Computed values

- CaYAuSn in F-43m, (110) surface, 7.8 Å film: mBEEF calculated band gap 0.00 eV
- monoclinic HfO2 (hafnium(IV) oxide) in C2/m, No. 12, (100) surface plane, 7.7 Å slab: DFT-LDA calculated band gap 3.96 eV [experiment: bulk HfO2 (phase not stated): band gap = 5.8 eV (approximate value)]
- orthorhombic WSTe in Imm2, No. 44, ultrathin sheet, 2-layer stack: GW (G0W0 from r²SCAN) calculated band gap 1.62 eV
- tetragonal Ni4Ru (110) surface in I4/m, No. 87, 4.0 Å slab: HSE calculated band gap 0.00 eV
- tetragonal Bi8Mg4CaBa3 in I4mm, No. 107: GGA-PBEsol calculated band gap 0.00 eV
- hexagonal SnAuSc in P-62m, No. 189: HSE calculated band gap 0.00 eV
- tetragonal MgSrBa2 (110) surface in P4/mmm, No. 123, 9.2 Å slab: r²SCAN calculated band gap 0.00 eV
- monoclinic ZrF4 (zirconium(IV) fluoride) in P21/c, No. 14, (001) surface plane, 15.3 Å slab: sX-LDA calculated band gap 7.18 eV
- Pb2SBr2 in Cmcm, sheet, 1 layer: r²SCAN+rVV10 calculated band gap 2.35 eV
- monoclinic Zn2NiSc3 in P2/m, No. 10: r²SCAN+rVV10 calculated band gap 0.00 eV
- tetragonal VCs2Cl4Br2 (100) surface in I4/mmm, No. 139, 11.0 Å slab: r²SCAN calculated band gap 0.52 eV
- RhAgRb2Cl6, (10-10) thin film, ~12 Å thick, indexed on the ordered crystal's axes, outermost Rb replaced by Na: HSE calculated band gap 2.90 eV
- monoclinic RuCuBr6 in C2/m, No. 12: rVV10 (remark: doubtful: the gap is so narrow that the bands may be crossed or inverted) calculated band gap 0.04 eV
- monoclinic Pb2Be2PAs3 in C2, No. 5: DFT-LDA calculated band gap 0.00 eV
- ScGeBiTe4 in R3m: GW (G0W0 from r²SCAN) calculated band gap 1.12 eV
- CdSbO2Cl in P21/m, (010) surface, 6.0 Å film: DFT-LDA calculated band gap 2.45 eV
- tetragonal FeRu2V5 in I4/mmm, No. 139: HISS calculated band gap 0.00 eV
- MgBeZn2O4 in I-42m, (100) surface, 11.0 Å film: BEEF-vdW calculated band gap 0.81 eV
- MoO2 (molybdenum(IV) oxide), (110) thin film, thickness of about 10 Å, with substitution of the outermost O by Se: PBEsol+DMFT calculated band gap 0.00 eV
- monoclinic Ni2RhSc3Si2Ge in Pm, No. 6: GGA-PBEsol calculated band gap 0.00 eV
- tetragonal ordered In0.25Ga0.75N (100) surface in I-42m, No. 121, 9.3 Å slab: HSE calculated band gap 1.50 eV [experiment: In0.25Ga0.75N (alloy, P63mc): band gap = 2.55 eV (film, 105 nm, 295 K, optical transmission)]
- orthorhombic CuScSrSeTe2 (110) surface in Cmcm, No. 63, 7.9 Å slab: HSE calculated band gap 1.87 eV
- rhombohedral Sc4S (10-11) surface in R-3m, No. 166, 5.8 Å slab: HSE12s calculated band gap 0.00 eV
- LiHg2GaTe4 in I-42m: DD-r²SCANH calculated band gap 1.28 eV
- rhombohedral Al4RhIr2Ca (10-10) surface in R-3m, No. 166, 6.1 Å slab: HSE calculated band gap 0.00 eV
- tetragonal Zn5Zr4Ca (110) surface in P4/mmm, No. 123, 9.5 Å slab: HSE calculated band gap 0.00 eV
- tetragonal ZnRu2Y3 (101) surface in P4/mmm, No. 123, 12.9 Å slab: HSE calculated band gap 0.00 eV
- orthorhombic CsIO3 (caesium iodate) in Pmn21, No. 31: r²SCAN calculated band gap 3.39 eV [experiment: CsIO3 (R3m): band gap = 4.2 eV (powder)]
- triclinic Hf3Lu4O12 (010) surface in P-1, No. 2, 12.1 Å slab: HSE calculated band gap 5.27 eV
- FePt2Ni, (100) film, about 9 Å thick: PBEsol+DMFT calculated band gap 0.00 eV
- rhombohedral Al4CuIr2 in R-3m, No. 166: GGA-PBEsol calculated band gap 0.00 eV
- orthorhombic ordered Sn0.5Ge0.5O2 in Pmmm, No. 47: PBEsol+D3(BJ) calculated band gap 0.93 eV